formula & space group & case & experiment & functional & EA [eV] \\
\hline
gamma-InSe & R3m & sheet, 1 layer & InSe (layered, R3m): electron affinity 4.45 eV (few layers) & HSE06@PBE & 4.09 \\